Crystal	Symmetry	Case	Theory	Calculated minimum direct band gap [eV]	observed
cadmium diarsenide	I4122, no. 98	-	DFT-PBE	0.890	-
aluminum arsenide	-	uniaxial [001] strain of +0.5%	PBE0	3.513	unstrained AlAs (F-43m): smallest direct gap 3.02 eV (298 K, at zone centre)
GaAlO3	R3m, no. 160	-	GW (G₀W₀@PBE)	3.858	GaAlO3 (alloy, R-3c): band gap 6.45 eV (film, XPS energy-loss onset)
HfPdPb	F-43m, no. 216	-	hybrid DFT (HSE06)	1.706	-
GaAl2N3	P3m1, no. 156	(0001) in-plane biaxial strain of -3%	hybrid DFT (HSE06)	4.457	GaAl2N3 (alloy, P63mc): band gap 4.87 eV (film, optical transmittance and reflectance)
NaCl-type strontium oxide	-	(001) in-plane biaxial strain of -1%	HSE06@PBE	5.024	SrO (Fm-3m): smallest direct gap 5.79 eV (at X, at an unstated temperature, by optical measurements, on a single crystal)
aluminum antimonide	-	under 2 GPa	HSEsol	2.605	AlSb (zincblende, F-43m) at ambient pressure: smallest direct gap 2.2 eV (300 K)
1T-tin disulfide	-	(0001) in-plane biaxial strain of +0.5%	PBEsol+D3(BJ)	1.348	unstrained SnS2 (CdI2 type, P-3m1): smallest direct gap 2.88 eV (single crystal, forbidden direct transitions, optical absorption)
low quartz (silica)	-	(0001) in-plane biaxial strain of +1.2%	DFT-PBEsol	5.952	unstrained SiO2 (P42/mnm): optical gap 8.75 eV (single crystal, 290 K, optical absorption threshold)
B3PAsSb	Imm2	-	PBEsol+D3(BJ)	0.467	-
AlBAs2	R3m, no. 160	(0001) in-plane biaxial strain of -0.75%	DFT (r2SCAN)	0.894	-
GaBP2	P-4m2, no. 115	-	HSE06@PBE	1.411	-